First-principles data

Hf6N5 (space group C2/m), isolated Ti impurity by DFT (r2SCAN) -> heat of solution of Ti -0.40 eV, heat of solution of Ti at saturation 0.14 eV, change of volume by one atom of Ti -3.5 Å³
(310)-oriented AuSi surface (space group Cmcm) by r²SCAN+rVV10 -> surface energy 0.88 J/m2
La12Ni23Rh36Pd (space group P-6m2) by DFT (r2SCAN) -> density 9.80 g/cm³, energy above competing phases 10 meV/atom, cohesive energy 5.28 eV/atom, states at Fermi level 0.90 per eV per atom
langasite-type HfGa5La3O14 by DFT (r2SCAN) -> density 6.29 g/cm³, energy above competing phases 4 meV/atom, cohesive energy 6.00 eV/atom
Mn2EuB6 (space group Immm) by DFT (r2SCAN) -> elongation of the equilibrium shape 1.11, flatness of the equilibrium shape 1.09, mean surface energy of the equilibrium shape 2.251 J/m², formation energy of a 5 nm particle -0.330 eV per atom
AlLa2Sb4 (space group P-4m2) by r²SCAN+rVV10 (remark: another defect is cheaper) -> energy of the cheapest swap of two unlike atoms 2.11 eV
GaHgLa (space group P6_3mc) by DFT (r2SCAN) -> shear modulus 41 GPa, Young's modulus 101 GPa
Zn2SiO4 (space group Pbca), interstitial I by r²SCAN, against HSE06's band edges -> defect's donor level, below the conduction-band bottom 1.51 eV, defect's deepest level, from the nearer band edge 1.51 eV
(10-11)-oriented AlB2-type CrB2 surface by DFT (r2SCAN) -> work function 4.94 eV [measured: CrB2 (P6/mmm): work function = 3.36 eV]
TiGeTe4 (space group Cmc2_1), neutral V_Ge defect by r²SCAN+rVV10 -> change of the net moment by a vacancy 0.00 μB
V3CuO8 (space group C2/m) by r²SCAN+rVV10 -> largest atomic moment 0.70 μB, magnetisation 0.00 T, lead of parallel spins over the best other order -106 meV per magnetic atom
Ba2Al3Si (space group Pmm2), (012) surface by DFT (r2SCAN) -> surface energy 0.75 J/m2
XeTe2O2F10 (space group P21/c) by DD-RSH-CAM with spin-orbit coupling -> calculated band gap 7.19 eV
β-Sr2SiO4 (space group P2_1/c) by G0W0 from r²SCAN -> calculated band gap by G0W0 7.60 eV
BaCa2(CO3)2F2 (space group Cmcm) by r²SCAN+rVV10 -> volume 13.0 Å³/atom [measured: volume = 13.27 Å³/atom (diffraction)]
(103)-oriented Al2PdRu surface (space group P4/mmm) by DFT (r2SCAN) -> work function 4.49 eV